First-principles data

[DFT-PBEsol] CrSi2 [#181], uniaxial [0001] strain of +2.4%, laterally clamped: computed lowest direct bandgap = 0.563 eV; vs observed: unstrained CrSi2 (P6222): smallest direct gap 0.67 eV (optical absorption)
[PBE0] In2GaAl2As5 [#160]: computed lowest direct bandgap = 1.660 eV
[PBE+rVV10L] SnTe [#62] (remark: doubtful): computed lowest direct bandgap = 0.539 eV; vs observed: SnTe (Fm-3m): band gap 0.18 eV
[PBE0] In3GaAlN5 [#160]: computed lowest direct bandgap = 1.909 eV
[DFT-PBE] Y3GaN4 [#156]: computed lowest direct bandgap = 1.278 eV
[GW (G0W0@PBE)] InGaPAs [P3m1], -1% uniaxial strain along [0001]: computed lowest direct bandgap = 0.585 eV
[PBE0] HgCdSTe [#156]: computed lowest direct bandgap = 0.638 eV
[DFT-PBE] SrAl4O7 [#15]: computed lowest direct bandgap = 3.946 eV; vs observed: SrAl4O7 (C2/c): optical gap 5.11 eV (powder, doped with 15% Dy3+, combustion synthesis, UV absorption)
[vdW-DF2] SnGeO4 [#14], (001) in-plane biaxial strain of -0.5% (remark: doubtful: the gap is so narrow that the bands may be crossed or inverted): computed lowest direct bandgap = 0.445 eV
[WC] SnPbSi2O8 [#44]: computed lowest direct bandgap = 1.036 eV
[GW (G0W0@PBE)] Zr2PtNiSn2 [#160]: computed lowest direct bandgap = 1.313 eV
[HSE03] wurtzite CdS: computed lowest direct bandgap = 1.950 eV; vs observed: band gap 2.4 eV (bulk)
[LDA (VWN)+SOC] ZrSnS4 [#164]: computed lowest direct bandgap = 1.379 eV
[DFT-PBE] LiNbO3-type ZnSnO3 [#161]: computed lowest direct bandgap = 0.863 eV; vs observed: band gap 3.4 eV
[HSE06@PBE] YInGaN3 [#12], at 3 GPa: computed lowest direct bandgap = 1.972 eV
[GW (G0W0@PBE)] Y3AlO6 [R3]: computed lowest direct bandgap = 6.278 eV
[HSE06@PBE] NaI [#225], at 0.5 GPa: computed lowest direct bandgap = 4.658 eV; vs observed: NaI (Fm-3m) at ambient pressure: optical gap 5.6 eV (lowest absorption peak)
[DFT-PBEsol] InAlSb2 [#115], -2.25% (001) biaxial strain, out-of-plane dimension fixed: computed lowest direct bandgap = 0.810 eV
[DFT-HSE06] SrAg2ZrSe4 [#35], at the lattice parameters of SrAg2ZrTe4: computed lowest direct bandgap = 2.863 eV
[DFT-PBEsol] Ba2MgCl4I2 [I4/mmm]: computed lowest direct bandgap = 3.576 eV
[DFT-PBEsol] Hf3ZrSe8, sheet, +1.5% uniaxial strain along a shortest lattice vector: computed lowest direct bandgap = 0.434 eV
[DFT-HSE06] InGaO3 II: computed lowest direct bandgap = 3.503 eV; vs observed: InGaO3 (β-Ga2O3 type, C2/m): band gap 3.3 eV (approximate)
[vdW-DF-cx] MgPbO2 [P4mm] (remark: doubtful: it relaxed to a cell whose proportions differ from the given one's by over 8%): computed lowest direct bandgap = 2.176 eV
[AM05] CdZn3S2Se2 [#156], -1.2% uniaxial strain parallel to [1-100]: computed lowest direct bandgap = 0.664 eV